Computed values

Q: What does optB86b-vdW give for Ge₃SiS₈ [C2, No. 5]?
A: The heat of formation is -0.41 eV atom⁻¹.

Task: estimate the r2SCAN meta-GGA result for tetragonal BaCu₂S₂.
Answer: V/N 19.1 Å³ per atom
Experiment gives BaCu2S2 (Pnma) a volume of 19.67 Å³/atom (diffraction).

Q: What does r²SCAN+U give for Cr₃TiO₆ [P1, No. 1]?
A: The largest atom-resolved magnetic moment is 2.41 Bohr magnetons, the J_s is 0.23 T and the energy of the lowest non-ferromagnetic order relative to the ferromagnetic state is -33 meV per magnetic atom.

Q: What does r2SCAN meta-GGA give for the (110) actinium oxyfluoride surface [F4̄3m, No. 216]?
A: The ionization energy is 4.34 eV.